DFT results

DFT (PBEsol) gives Zr4Ti4Zn4Ga3Si in I222 a ΔEf of -0.42 eV per atom.
DFT (PBEsol) predicts that Fe5Co6Ga in Immm has an atomic volume of 11.1 Å³/atom.
MS0 predicts that Li2AcBS4 in I-42m has a harmonic mean of the directional hole effective masses of 0.803 mₑ.
HISS predicts that Te substituting for P (next to 1 Si) in ZrSiP2 in P1 (1 in 14) has an average DOS within approximately ±0.4 eV of the Fermi level of 0.174 states/eV per atom.
DFT-LDA predicts that an antimony dopant on a silicon site (Sb_{Si}) in Cr₂Y₂CSi₂ in C2/m, no. 12 (1 of 8 replaced) (remark: doubtful: it includes the strain energy of another functional's geometry) has a ΔE_sub of 0.76 eV.
M06-2X gives Al₂GaSc₃N₆ in P-3m1, no. 164 a calculated widest DOS gap near the Fermi level EF of 4.956 eV and a calculated HOMO-LUMO energy gap ΔEHL of 4.956 eV.
hybrid DFT (HSE06) gives Nb substituting for W (site 1 of 2) in W4MoC5 in P-6m2 (1 in 16) an average DOS within approximately ±0.4 eV of the Fermi level of 0.144 states/eV per atom.
r2SCAN+D3(BJ) gives a sheet of PtTeSe4 in C2/m (2 layers) an ionization potential (IP) of 5.12 eV.
HISS gives a molybdenum dopant on a germanium site (Mo_{Ge}) in GeBi₄Te₇ in P-3m1, no. 164 (1 of 4 replaced) (remark: doubtful: the moment doesn't fit the electron count, so bands are partly filled on this k-mesh) a calculated widest DOS gap near the Fermi level EF of 1.065 eV, a calculated HOMO-LUMO energy gap ΔEHL of 0.000 eV, a total spin magnetic moment of the cell of 3.002 Bohr magnetons and a maximum local spin moment of 2.674 Bohr magnetons. In experiments on undoped GeBi4Te7 (layered, alternating Bi2Te3 quintuple and GeBi2Te4 septuple layers, PbBi4Te7 type, P-3m1), the band gap is 0.17 eV (single crystal, 23 K, ARPES).
DFT (PBEsol) predicts that Ni₃PtCo₂ in C2/m, no. 12 has an average DOS within approximately ±0.4 eV of the Fermi level of 1.230 states/eV per atom, a spin polarization near EF of -61.70 % and a maximum local spin moment of 1.849 Bohr magnetons.
DFT (r2SCAN) predicts that Sn3GeC4 in P-43m has a ΔEf of 0.65 eV per atom.
DFT (r2SCAN) predicts that InCuAgMg (110) in F-43m, no. 216 (film thickness 9.2 Å) has a calculated VBM–CBM gap of 0.00 eV.
DFT (PBEsol) predicts that a neutral calcium-site vacancy (V_{Ca}) (next to 8 Ca and 6 Sr) in Ca₄Sr₃ in I4/mmm, no. 139 (35-site supercell) has an average DOS within approximately ±0.4 eV of the Fermi level of 1.384 states/eV per atom.
hybrid DFT (HSE06) gives a sulfur dopant on a bromine site (S_{Br}) in Rb₂SeBr₄ in I4/mmm, no. 139 (1 of 16 replaced) a ΔE_sub of 1.28 eV.
DFT-LDA gives a neutral P interstitial in Ta2BP in P63/mmc (32-atom cell) an average DOS within approximately ±0.4 eV of the Fermi level of 0.294 states/eV per atom.
SCAN+rVV10 gives a neutral P-on-C antisite (next to 3 Ti and 3 V) in Ti3VC2P2 in P3m1 (32-atom cell, from the pure elements) (remark: doubtful: it includes the strain energy of another functional's geometry) a defect formation energy of 0.29 eV.